Computed values

According to DFT (PBEsol), the (100) surface of YAlO3 (Pnma) (5.3 Å film) has a nearest-neighbor distance averaged over all atoms of 1.911 angstrom, a distance between the top and bottom atomic planes of the slab of 4.485 angstrom and a closest atom–atom distance of 1.814 angstrom.
At the HSE06@PBE level, a sheet of monoclinic InSe (C2/m) (4 layers) shows a theoretical direct band gap of 2.038 eV. Experiment gives bulk InSe (layered) a smallest direct gap of 1.42 eV (optical).
At the PBE+D3(BJ) level, a freestanding sheet of cadmium iodide (CdI2) (No. 166) (1 layer) shows an E_vac − E_CBM of 3.85 eV.
According to DFT (r2SCAN), aluminum replacing silicon (site 1 of 2) in SnSi2Ge3 (No. 31) (1 in 8) has an a of 4.056 angstrom, a b of 12.18 angstrom, a unit cell dimension c of 5.761 angstrom, a ⟨d⟩ from the doped site to its 4 NNs of 2.462 angstrom and an atomic volume change ΔΩ/Ω_0 of 0.874 %.
According to rev-vdW-DF2, a (11-20)-oriented surface of Si2CGe (No. 156) (3.5 Å film) has an ionization potential of 4.85 eV.
According to DFT (PBEsol), In2AlAs3 (Pm) has a cell volume per atom of 26.2 A^3/atom.
According to DFT (LDA), a freestanding sheet of tungsten sulfide (WS2) (No. 194) (2 layers) has an ionization potential of 5.50 eV. As measured, WS2 (R3m) has an ionisation energy of 5.74 eV (film, 1 layer).
According to DFT (LDA), a freestanding sheet of Sb2Se2Te (No. 160) (1 layer) has a theoretical direct band gap of 0.965 eV.
At the DFT (PBE) level, Ga substituting for Al (next to 4 Pt) in Pt3CuAl8 (Cmmm) (1 in 16) (remark: doubtful: it includes the strain energy of another functional's geometry) shows a ΔE_sub of 0.47 eV.
According to DFT (PBEsol), Cu6In3Sc2GaO12 (No. 162) (remark: doubtful) has an orientationally averaged effective hole mass (harmonic average) of 2.456 m_0.
At the SevenNet-l3i5 (machine-learned potential) level, ScIn2AlO6 (R3) shows a cell volume per atom of 11.6 A^3/atom.
According to AM05, the (110) surface of Mn3Zn2Al (P4/mmm) (5.8 Å film) has a magnetic moment per atom of 1.56 μB/atom.
According to HSE06@PBE, a (110)-oriented surface of zinc-blende Si0.5Sn0.5 (10.7 Å film, hydrogen-capped) has an ionization potential of 4.83 eV.
At the DFT (r2SCAN) level, V (No. 229) shows a cell volume per atom of 13.3 A^3/atom. As measured, it has a volume of 13.72 Å³/atom (diffraction).
At the r2SCAN+D3(BJ) level, a (11-20)-oriented surface of Ba2Ag2PBi (No. 187) (7.1 Å film) shows a theoretical direct band gap of 0.183 eV.
According to DFT (PBE), a freestanding sheet of ordered SnSe0.75S1.25 (remark: doubtful: the cell and its end members may not have kept one structure) has a mixing energy relative to isostructural SnSe2 and SnS2 sheets of 5.685 meV/atom.